Calculated properties

We ran DFT (PBE) on YSnP2 (space group P4/nmm) and found that its theoretical band gap is 0.0 eV.
When GeAsH (space group P213) is calculated with DD-RSH-CAM with spin-orbit coupling, the theoretical band gap is 2.5 eV.
When CaSe (Fm-3m) is measured, the band gap is 3.85 eV (NaCl type, single crystal, 2 K, indirect, X conduction band to Γ valence band). When NaCl-type calcium monoselenide is calculated with DD-r2SCANH with spin-orbit coupling, the theoretical band gap is 3.5 eV.
We ran r2SCAN+rVV10 on HgTi2N2Cl4 (space group C2/c) and found that its theoretical band gap is 0.9 eV.
When Cs2PdBr4 (cesium tetrabromopalladate) (space group P4/mmm) is calculated with DFT (r2SCAN), the theoretical band gap is 1.7 eV.
When goethite (iron(III) oxyhydroxide) is calculated with DFT (r2SCAN), the theoretical band gap is 1.4 eV.
We ran r2SCAN+U on TlFe2F7 (space group P4/mbm) and found that its theoretical band gap is 3.3 eV.
When Ba2Cu2Cd2S5 (C2/m) is measured, the band gap is 2.21 eV (UV-vis diffuse reflectance). When Ba2Cu2Cd2S5 (space group C2/m) is calculated with hybrid DFT (HSE06), the theoretical band gap is 2.2 eV.